PBEsol run on MgGa2GeN4 (No. 121), sulfur dopant on a nitrogen site, 12.5% S-doped (remark: doubtful: the cells may differ in a second way, such as a distortion that only some of them made, so their differences needn't come from the stated change) finished: calculated largest gap near E_F = 1.466 eV
r²SCAN+D3(BJ) run on Ag3SbTe4 (No. 31) finished: calculated largest gap near E_F = 0.782 eV
HSE06 run on YIn6GaN8 (No. 111), neutral yttrium on the indium site (site 2 of 3), 32 atoms per supercell finished: calculated largest gap near E_F = 1.366 eV, calculated energy gap between occupied and unoccupied states = 1.366 eV
HSE06 run on barium hexafluoroplumbate (No. 166), neutral hydrogen at an interstitial site, 24 atoms per supercell finished: calculated largest gap near E_F = 2.861 eV, calculated energy gap between occupied and unoccupied states = 1.483 eV, total spin magnetic moment of the cell = 1 μ_B, maximum site-projected spin moment = 0.218 μ_B
r2SCAN run on beryllium diphosphide (No. 15), gold dopant on a phosphorus site (site 4 of 5), 1 of 32 replaced finished: calculated largest gap near E_F = 0.775 eV, calculated energy gap between occupied and unoccupied states = 0.775 eV
HSE03 run on BiGaO3 (No. 14), magnesium dopant on a gallium site, 1 of 8 replaced finished: calculated largest gap near E_F = 3.025 eV, calculated energy gap between occupied and unoccupied states = 1.023 eV, total spin magnetic moment of the cell = 1 μ_B, maximum site-projected spin moment = 0.199 μ_B
r²SCAN+rVV10 run on PbSnSSe (P21/m), neutral Pb interstitial, 32-atom cell finished: calculated largest gap near E_F = 0.217 eV, calculated energy gap between occupied and unoccupied states = 0.217 eV
HSE06 run on trirutile zinc tantalate, chromium dopant on a zinc site, 1 of 4 replaced finished: calculated largest gap near E_F = 2.355 eV, calculated energy gap between occupied and unoccupied states = 0.066 eV, total spin magnetic moment of the cell = 4 μ_B [experimental value: undoped ZnTa2O6 (Pbcn): band gap = 4.36 eV]
OFR2 run on AgS2 (Cc), Sb substituting for S (site 3 of 4), 1 in 32 finished: calculated largest gap near E_F = 0.792 eV, calculated energy gap between occupied and unoccupied states = 0.000 eV
r²SCAN0 run on Ga5AlN5As (No. 143), neutral gallium vacancy defect (site 3 of 3), 36 atoms per supercell finished: calculated largest gap near E_F = 1.289 eV, calculated energy gap between occupied and unoccupied states = 0.920 eV, total spin magnetic moment of the cell = 3 μ_B, maximum site-projected spin moment = 0.640 μ_B
PBEsol run on strontium tungstate (No. 15), iron dopant on a tungsten site, 1 of 4 replaced (remark: doubtful: it relaxed to a cell whose proportions differ from the given one's by over 8%) finished: calculated largest gap near E_F = 1.158 eV, calculated energy gap between occupied and unoccupied states = 1.022 eV
HSE06 run on strontium disulfide (No. 15), chlorine dopant on a sulfur site, 1 of 16 replaced (remark: doubtful) finished: calculated largest gap near E_F = 1.132 eV, total spin magnetic moment of the cell = 0.000 μ_B, maximum site-projected spin moment = 0.000 μ_B [experimental value: SrS2 (C2/c): band gap = 2.47 eV (nanostructure, diffuse reflectance)]